Simulation summary

According to rSCAN, Mg₂TlAl (F-43m) has an electronic density of states near the Fermi level (within about 0.2 eV) of 0.408 states/eV per atom.
According to r²SCAN, L21 NbRu₂Al (at a pressure of 3 GPa) has a V/N of 14.4 Å³/atom. In the lab, NbRu2Al (Fm-3m) at ambient pressure shows a volume of 14.43 Å³/atom (diffraction).
At the MACE-MPA-0 (machine-learned potential) level, ordered W₀.₅Mo₀.₅N (P6₃/mmc) (uniaxial ε_[1-100] = +3%, ε_⊥ = 0) shows an E_strain of 18.83 meV per atom and a σ_uniaxial (tensile > 0) of 19.12 GPa.
At the PBE+D3(BJ) level, Bi2In2Se3Te3 (Cm) shows a V/N of 30.1 Å³/atom.
According to PBE, HfMoO₅ (Pm) (uniaxial ε_[100] = -4.5%, ε_⊥ = 0) has a mean nearest-neighbour (NN) spacing of 1.888 angstrom, a d_min(Mo–first shell) of 1.758 angstrom and a longest center-to-vertex distance in the Mo coordination polyhedron of 2.031 angstrom.
According to MACE-MPA-0 (machine-learned potential), In₂GeSiO₇ (Cm) has a V/N of 12.9 Å³/atom.
At the MS2 level, Si₃P₄ (Fd-3m) (remark: doubtful) shows an electronic density of states near the Fermi level (within about 0.4 eV) of 0.224 states/eV per atom.
According to PBEsol, NbSnTe₄ (P-3m1) has an electronic density of states near the Fermi level (within about 0.4 eV) of 0.621 states/eV per atom.
At the SevenNet-l3i5 (machine-learned potential) level, stishovite (SiO₂) (P4₂/mnm) shows a total energy with respect to the C2/c structure of 188.6 meV per atom.
According to r²SCAN, NaBiPb2O6 (P4mm) (on the lattice of NaBiZr2O6) has a calculated E_g of 0.33 eV.
According to PBEsol, NaCl-type LaAs has a Voigt–Reuss–Hill shear modulus of 42.27 GPa, a VRH-averaged elastic modulus E of 105.9 GPa, an elastic stiffness coefficient c11 of 169.6 GPa, an elastic stiffness coefficient c12 of 22.30 GPa and an elastic stiffness coefficient c44 of 28.64 GPa.
According to PBEsol, R8 Si (R-3) has an energy difference ΔE relative to the diamond-type (A4) structure of 115.3 meV per atom.
At the PBEsol level, FePtNi₄ (P3m1) (biaxially strained by -0.5% in the (0001) plane) shows a strain along the (0001) plane normal of 0.378 %.
According to WC, ZrSi₃O₈ (R3m) has a V/N of 20.2 Å³/atom.
At the r2SCAN+D3(BJ) level, BAl₃P₂As₂ (P3m1) shows a hole conductivity effective mass (directional harmonic mean) of 0.310 m_e, a Voigt–Reuss–Hill shear modulus of 53.31 GPa, a VRH-averaged elastic modulus E of 134.4 GPa, an elastic stiffness coefficient c11 of 164.4 GPa and an elastic stiffness coefficient c12 of 56.22 GPa.
According to PBE+D3, a 2D sheet of In₄Ga₂Se₅S (remark: doubtful) has a VBM depth below vacuum of 5.78 eV.